DFT results

When Co3O4 (Fd-3m) (-1.5% biaxial strain in the (111) plane) is calculated with SevenNet-l3i5 (machine-learned potential) (remark: not the ground state), the cell volume per atom is 10 A^3/atom. Experimentally, unstrained Co3O4 (Fd-3m) has a volume of 9.43 Å³/atom (296 K, diffraction). We ran DFT (LDA) on ZrW<sub>2</sub>TiSi<sub>4</sub> (Pmm2) and found that its cell volume per atom is 15 A^3/atom. We ran PET-MAD-S 1.6 (machine-learned potential) on fcc Ag (at 9 GPa) and found that its cell volume per atom is 16 A^3/atom. Experiment gives Ag (Fm-3m) at ambient pressure a volume of 17.06 Å³/atom (diffraction). When Nb<sub>3</sub>TaCN<sub>3</sub> (Pmm2) is calculated with DFT (PBE), the cell volume per atom is 11 A^3/atom. We ran CHGNet 0.3.0+D3(BJ) (machine-learned potential) on 19H-SiC and found that its cell volume per atom is 10 A^3/atom. When SiC (P3m1) is measured, the volume is 10.34 Å³/atom (diffraction). When NbW<sub>3</sub>S<sub>8</sub> (Imm2) (-1% biaxial strain in the (010) plane) is calculated with r2SCAN+D3(BJ), the cell volume per atom is 18 A^3/atom. When Fe<sub>3</sub>Ni<sub>3</sub>O<sub>8</sub> (Imm2) (+0.8% uniaxial strain along [001]) is calculated with DFT (PBEsol) (remark: doubtful), the cell volume per atom is 9 A^3/atom. When β-Sb<sub>2</sub>Te<sub>3</sub> (C2/m) is calculated with PET-OMat-S+D3(BJ) (machine-learned potential), the cell volume per atom is 31 A^3/atom. Experiment gives Sb2Te3 (R-3m) a volume of 31.97 Å³/atom (302 K, diffraction). When B<sub>2</sub>NAs (P-6m2) is calculated with rev-vdW-DF2, the cell volume per atom is 13 A^3/atom. When GaGeSbTe<sub>4</sub> (I-4m2) is calculated with DFT (LDA), the cell volume per atom is 28 A^3/atom. When Ba<sub>2</sub>ZrPbO<sub>6</sub> (P4/mmm) (-3% uniaxial strain along [001]) is calculated with PW91, the cell volume per atom is 16 A^3/atom. When WHfSi<sub>2</sub>O<sub>8</sub> (Imm2) (+1% biaxial strain in the (001) plane) is calculated with DFT (r2SCAN), the cell volume per atom is 10 A^3/atom. We ran MACE-MPA-0 (machine-learned potential) on CoNiSi4 (P4/mmm) and found that its cell volume per atom is 13 A^3/atom. When Pt<sub>4</sub>Co<sub>2</sub>Ge<sub>3</sub> (Amm2) (-0.5% biaxial strain in the (001) plane) is calculated with DFT (PBE), the cell volume per atom is 15 A^3/atom. We ran GFN1-xTB (tight binding) on GaAlPAs (R3m) and found that its cell volume per atom is 22 A^3/atom. We ran DFT (PBEsol) on Mo<sub>4</sub>RuCo (R-3m) and found that its cell volume per atom is 16 A^3/atom.